Simulation summary

Task: estimate the DFT (r2SCAN) result for EuGa₂Se₄ [Fddd, orthorhombic].
Answer: cell parameter along the b axis 21.354 Å and c-axis length 21.621 Å
In the lab, EuGa2Se4 (Fddd) shows a = 12.736, b = 21.336, c = 21.579 Å (diffraction, on the paper's own axes).

Q: What does DFT (PBEsol) give for lithium trihydrogen selenite [Pc, monoclinic]?
A: The cell parameter along the b axis is 7.897 Å, the c-axis length is 6.989 Å and the lattice angle β is 122.41 °.